Computed values

compound	symmetry	case	experiment	theory	remark	calculated band gap [eV]
ZrTa2NbN4	P3m1	-	-	rev-vdW-DF2	-	0.00
ilmenite-type ZnSiO3	R-3	+0.75% uniaxial strain along [1-100]	-	r²SCAN	-	4.25
NaNbO3 (sodium metaniobate)	R3c	-	NaNbO3 (Pbcm): band gap 3.4 eV (approximate typical value)	HSE06@PBE	-	4.57
Ge8S3Se4Te	Pm	-	-	PBE0@PBE	-	1.63
BiAlO3	R-3c	-	-	HSE06	-	3.50
W2Mo	Fmmm	-	-	LDA	-	0.00
TaSi2C3	Imm2	(001) biaxial strain, ε_∥ = +3%, ε_⊥ = 0	-	optB88-vdW	-	0.00
Ba4GeBr4	P-43m	-	-	WC	doubtful: the gap is so narrow that the bands may be crossed or inverted	0.06
Lu3InGaN5	R3m	fixed Sc3InGaN5 cell	-	HSE03	-	1.79
monoclinic zirconium(IV) oxide	P21/c	(001)-plane biaxial strain: -4.5%	unstrained ZrO2 (P21/c): band gap 5.5 eV	GLLB-SC	-	7.05
Zn2SO	Cm	+3% [001]/[100] shear strain	ZnO0.5S0.5 (alloy): band gap 2.6 eV (film)	PBE	-	1.31
CaPbSn2O6	P4/mmm	-	-	r²SCAN	-	2.36
HfZrTi2O8	Pmmm	(001) biaxial strain, ε_∥ = +2%, ε_⊥ = 0	-	HSEsol	-	3.17
Sc2V2NiCu	P4/mmm	fixed Sc2V2NiAg cell	-	PBEsol	-	0.00
W3MoS8	Imm2	-	Mo0.25W0.75S2 (alloy, P63/mmc): band gap 2.27 eV (1 layer, 300 K, scanning tunnelling spectroscopy)	HSE06	-	1.37
ZrWSi2	Pmmm	at 3 gigapascals	-	LDA	-	0.00